Calculated properties

In the lab, the (110) surface of GaSb (F-43m) shows an electron affinity of 4.06 eV (single crystal, (110) face, photoelectric threshold minus gap). Calculations on the (110) surface of zinc-blende GaSb in F-43m (12.8 Å film) with PBE+D3(BJ) yield an electron affinity of 4.0 eV. With LDA, we obtain for the (311) face of copper (Cu) (4.3 Å film) a density of states within about 0.2 eV of the Fermi level of 0.327 states/eV per atom. Calculations on SrPbSiGeO6 in Pmmm with MACE-MPA-0 (machine-learned potential) yield a bulk modulus of 161 GPa. Calculations on a neutral ruthenium antisite on the iridium site (RuIr) (site 1 of 2) in RuIr$_{3}$O$_{8}$ in Cmmm (24-atom cell, from the pure elements) with PBE yield a formation energy of -0.8 eV. With LDA, we obtain for the (010) face of TlBiCl$_{4}$ in Cmmm (10.1 Å film) (remark: doubtful: it includes the strain energy of another functional's geometry) a surface energy of 0.1 J/m2. With PBEsol, we obtain for the (010) surface of CoPtGeSi in Pmc21 (18.1 Å film) a work function of 4.7 eV. With rev-vdW-DF2, we obtain for the neutral platinum self-interstitial ($\mathrm{Pt_{i}}$) in moncheite (platinum ditelluride) (27-atom cell) a density of states within about 0.4 eV of the Fermi level of 0.427 states/eV per atom. Calculations on the (010) face of ordered Ga$_{0.75}$Al$_{0.25}$As in Cm (4.1 Å film) with PBE+D3(BJ) yield an ionization potential of 5.6 eV. With MACE-MPA-0 (machine-learned potential), we obtain for indium at the aluminum position (InAl) (next to 6 Al and 6 Cu) in η2-AlCu (1 in 15) a substitution energy of 1.0 eV. Calculations on a sheet of Sn2SeS3 with HSE06@PBE yield a calculated widest gap near the Fermi level of 1.940 eV and a calculated gap between filled and empty levels of 1.940 eV. When C (graphene monolayer, P63/mmc) is measured, the work function is 4.63 eV (monolayer, ultraviolet photoelectron spectroscopy). Calculations on a 2D slab of rhombohedral graphite (carbon) (4 layers) with PBE yield a work function of 4.3 eV. Calculations on phosphorus at the oxygen position ($\mathrm{P_{O}}$) (next to 3 W) in WVO$_{4}$ in P$\bar{6}$m2 (1 in 16) with PBE+D3(BJ) yield a lattice constant a of 2.818 Å, a lattice constant c of 9.916 Å, a mean distance from the doped site to its 3 nearest neighbours of 2.399 Å and a change in volume per atom of 3.297 %. With PBE, we obtain for the (001) surface of HfTiSi4 in P2/c (6.1 Å film) a density of states within about 0.2 eV of the Fermi level of 0.677 states/eV per atom. With PBE, we obtain for Sb substituting for Sn in TaSnSe4 in P-3m1 (1 in 4) a density of states within about 0.4 eV of the Fermi level of 0.384 states/eV per atom. With PBEsol, we obtain for the (111) surface of AuCd3 in Pm-3m (9.8 Å film) (remark: doubtful) a density of states within about 0.2 eV of the Fermi level of 0.322 states/eV per atom. Experiment gives TaSi2 (P6222) a work function of 4.71 eV (298 K). Calculations on the (0001) face of C40 tantalum disilicide (8.7 Å film) with PBE yield a work function of 4.2 eV. With PBE, we obtain for CdAlCrS4 in Imma a mean distance from Al to its 6 nearest neighbours of 2.438 Å. In experiments on W0.5Mo0.5S2 (alloy, P63/mmc), the band gap is 1.4 eV (photoluminescence at ambient conditions). Calculations on ordered W$_{0.5}$Mo$_{0.5}$S$_{2}$ in P$\bar{3}$m1 with HSE06 yield a calculated widest gap near the Fermi level of 1.345 eV and a calculated gap between filled and empty levels of 1.345 eV. With r2SCAN, we obtain for the (10-10) surface of TiNb3Ru6Al2 in P-3m1 (3.8 Å film) a density of states within about 0.2 eV of the Fermi level of 0.786 states/eV per atom. With PBEsol, we obtain for a neutral niobium-on-yttrium antisite (Nb_Y) in cubic YNbMo₄ in F4̄3m (24-site supercell, all Δμ = 0 relative to the elemental phases) a formation energy of 0.1 eV. With HSE06@PBE, we obtain for the (010) face of ordered In$_{0.75}$Al$_{0.25}$As in Cm (4.2 Å film) a calculated band gap of 2.2 eV. Calculations on copper at the zinc position (CuZn) in YPtZn in I4mm (20% Cu) with PBE yield a density of states within about 0.4 eV of the Fermi level of 0.384 states/eV per atom. Calculations on niobium at the titanium position (NbTi) (site 1 of 2) in ordered Hf$_{0.25}$Ti$_{0.75}$O$_{2}$ in P2/m (1 in 6) with PBEsol yield a lattice constant a of 4.675 Å, a lattice constant b of 3.032 Å, a lattice constant c of 9.339 Å, a mean distance from the doped site to its 6 nearest neighbours of 1.994 Å and a change in volume per atom of 1.791 %. Experiment gives PbSe (Fm-3m) an electron affinity of 4.2 eV. Calculations on the (001) face of rock-salt lead selenide in Fm$\bar{3}$m (9.3 Å film) with r2SCAN yield an electron affinity of 3.6 eV.